| compound | space group | case | method | remark | result | expt. |
|---|---|---|---|---|---|---|
| rhombohedral Sr2La2O5 (strontium lanthanum oxide) | R-3m | - | DFT (r2SCAN) | - | shear modulus G 45 GPa; Young's modulus 118 GPa | - |
| orthorhombic Fe2CoGe (iron cobalt germanide) | Pmmn | (001) surface plane | RPBE | - | ΔE_O (RPBE) 0.23 eV; ΔE_C (RPBE) 2.15 eV; difference in energy of adsorption (C minus O) at the GGA-RPBE level 1.92 eV | - |
| monoclinic SrEr2Se4 (strontium erbium selenide) | P2/m | (111) surface plane | r2SCAN+rVV10 | - | surface energy γ 0.5 J/m^2 | - |
| hexagonal Sc7TaB16 (scandium tantalum boride) | P6/mmm | - | DFT (r2SCAN) | - | formation energy from the elements -0.9 eV per atom | - |
| orthorhombic TaW intermetallic | Cmmm | (010) surface plane | the study of adsorption in HSE06 (starting from r2SCAN's structures) | - | HSE06 adsorption energy of CO -2.539 eV | - |
| orthorhombic ErNiO3 | - | - | DFT (r2SCAN) | - | theoretical density 8.84 g/cm³; energy above the convex hull of competing phases -50 meV atom⁻¹ | - |
| orthorhombic Ba2YInTe5 (barium yttrium indium telluride) | Cmc2_1 | - | hybrid DFT (HSE06) | - | computed energy gap 1.5 eV | band gap = 1.36 eV (powder, diffuse reflectance) |
| hexagonal YPdAl | - | - | DFT (r2SCAN) | - | formation energy from the elements -0.9 eV per atom | - |
| cubic TbRuGa3 intermetallic | Pm-3m | - | DFT (r2SCAN) | - | volume per atom 17 Å³ per atom | - |
| AlB2-type ThAl2(10-12) | - | - | DFT (r2SCAN) | - | surface energy γ 1.6 J/m^2 | - |
| cubic ordered Mg0.25Zn0.75Te | P-43m | - | the study of doping limits (r2SCAN+rVV10, against HSE06's band edges) | - | n-type dopability limit below the conduction-band minimum (CBM) 0.37 eV; Fermi-level limit for hole doping, measured upward from the top of the valence band -0.28 eV | - |
| monoclinic K3NpO4(O2) | P2_1/c | - | DFT (r2SCAN) | - | volume per atom 18 Å³ per atom | - |
| hexagonal La2O2S | - | - | DFT (r2SCAN) | - | shear modulus G 53 GPa; Young's modulus 135 GPa | - |
| perovskite CdSnO3 | - | - | hybrid DFT (HSE06) | - | magnetic moment 0.0 Bohr magnetons per atom | - |
| LiPd3 | Pm-3m | - | DFT (r2SCAN) | - | magnetic moment 0.0 Bohr magnetons per atom | - |
| LuBi7Ti16O44 | P1 | - | r2SCANh | - | computed energy gap 3.5 eV | - |
| orthorhombic Tm4PtGe3 (thulium platinum germanide) | Pmm2 | (001) surface plane | DFT (r2SCAN) | on the first side of (001), next to Ge and Tm, at a higher saddle than the lowest, with the bond at 1.97 Å | DFT-r2SCAN transition-state energy for bond cleavage in N2 0.743 eV | - |
| Rb2Zn2O3 | C2/m | (111) surface | DFT (r2SCAN) | - | surface energy γ 0.4 J/m^2 | - |
| hexagonal LaPdHg intermetallic | P-62m | - | DFT (r2SCAN) | - | bulk modulus B0 82 GPa | - |
| Cd7Zn8GeSe8S8 | P1 | - | DFT (r2SCAN) | - | formation energy from the elements -0.7 eV per atom | - |
| cubic Sm3InC (samarium indium carbide) | Pm-3m | (111) surface plane | DFT (r2SCAN) | - | surface energy γ 1.3 J/m^2 | - |
| hexagonal ZrN (zirconium nitride) | P6_3/mmc | (20-21) surface plane | DFT (PBEsol) | - | surface energy γ 2.3 J/m^2 | - |
| tetragonal Fe5Ir4 intermetallic | I4/mmm | (211) surface plane | DFT (r2SCAN) | - | vacuum work function 4.7 eV | - |
| α-PbGe4O9 | - | - | DFT (r2SCAN) | - | formation energy from the elements -1.7 eV per atom | - |
| alpha-TiNBr | Pmmn | - | the RPA on parting layers (on PBEsol's orbitals, with r2SCAN+rVV10's spacing and relaxation) | - | RPA exfoliation energy 13.7 meV Å⁻² | - |
| cubic Sc2OsAu intermetallic | Fm-3m | - | r2SCAN+rVV10 | - | magnetic moment 0.0 Bohr magnetons per atom | - |
| trigonal Rb3Bi2I6Cl3 | P-3m1 | - | r2SCAN+rVV10 | - | formation energy from the elements -1.2 eV per atom | - |
| Mg4Hg11MnSe16 | I-42m | - | hybrid DFT (HSE06) | - | computed energy gap 0.8 eV | - |
| monoclinic Cu16Fe9Si7Se32 | C2 | - | DFT (r2SCAN) | - | volume per atom 21 Å³ per atom | - |
| tetragonal Mn3FeCo4 intermetallic | P4/mmm | - | r2SCAN+rVV10 | - | formation energy from the elements -0.2 eV per atom | - |
| V3Ga2C | P4132 | interstitial S | DFT (r2SCAN) | with one C atom pushed out of its site, with the framework broken | binding energy Eb of one inserted S atom -3.86 eV | - |
| tetragonal ThPt2Zn4 intermetallic | I4/mmm | (312) surface plane | DFT (r2SCAN) | - | surface energy γ 1.0 J/m^2 | - |